DFT results

At the DFT (LDA) level, GdCOB (No. 8) shows a high-frequency relative permittivity of 3.35.
According to DFT-PBEsol, GdPd3 (No. 221) (remark: in its own antiferromagnetic order) has a net magnetic moment μ of 0.0 Bohr magnetons per atom. Experiment gives it a saturation moment per atom of 1.75 μB (cubic AuCu3 type, 1.8 K, isothermal magnetisation).
According to RPBE, CGeV2 MAX phase has a lattice parameter along the a axis of 3.023 angstrom and a lattice constant c of 12.306 angstrom. Experimentally, it has a = 3, c = 12.25 Å (MAX phase).
According to r2SCAN, corrected for spin-orbit coupling, K2S5Sn2 (No. 15) has a theoretical energy gap of 1.9 eV. In experiments on it, the band gap is 2.36 eV (monoclinic).
According to revPBE, T′-neodymium cuprate (No. 139) (remark: the same as without the splitting, since it is a metal in revPBE) has a NAC-corrected ω_max at Γ of 481 cm-1.
At the BLYP level, AgRb2S4V (No. 70) shows an atomic volume of 32 Å³ per atom. In the lab, it shows a volume of 28.16 Å³/atom (diffraction).
According to PET-OMat, Reuss's bound at 300 K, on a structure that the potential relaxed and DFT didn't, Tb3Fe5O12 (Ia-3d) has a compression modulus of 141 GPa.
At the G0W0 from r2SCAN, plus r2SCAN's shift by spin-orbit coupling level, Ag2KPS4 (No. 121) (on the r2SCAN structure) shows a theoretical minimum direct band gap of 3.21 eV.